First-principles data

Compound, Symmetry, Case, experiment, Theory, Remark, Result
SnSi2, Imma, "ε_biax = -2.25% in the (001) plane, all other strains zero", -, DFT (LDA), -, mean density of states in a window of roughly ±0.2 eV centred on EF 0.139 states/eV per atom
SnSeS, P2/m, -, "SnSeS (alloy, P-3m1): band gap = 1.59 eV (nanostructure, diffuse reflectance)", HSE06+D3(BJ), -, calculated band gap Eg 1.5 eV
InGaPAs, P3m1, -, -, DFT-PBEsol, -, "single-crystal elastic constant C33 143.5 GPa; single-crystal elastic constant C44 29.26 GPa; ν (Hill average) 0.273; Vickers hardness predicted by an empirical model 5.421 GPa; isotropic aggregate VP 4.785 km s⁻¹; speed of sound (shear waves, polycrystal) 2.675 km s⁻¹"
Hf2ZnN, R-3m, "+2.4% biaxial strain in the (0001) plane, other dimensions held", -, hybrid DFT (HSE06), -, mean density of states in a window of roughly ±0.2 eV centred on EF 0.283 states/eV per atom; E(ε) − E(0) 19.73 meV atom⁻¹; mean in-plane normal stress in the tension-positive convention 8.261 GPa
Ga4AlBSb6, P3m1, -, -, DFT-PBEsol, without LO-TO splitting, highest optical phonon frequency at Γ 546 cm-1
HfPtS2Se2, C2/m, -, -, r2SCAN+rVV10, -, harmonic mean of the directional hole effective masses 0.316 mₑ
Ni2CuSn, I-4m2, -, -, BLYP, -, E_f 0.1 eV per atom
Ga6SbAs5, Cm, -, -, DFT (r2SCAN), -, "calculated direct gap Eg,dir 0.611 eV"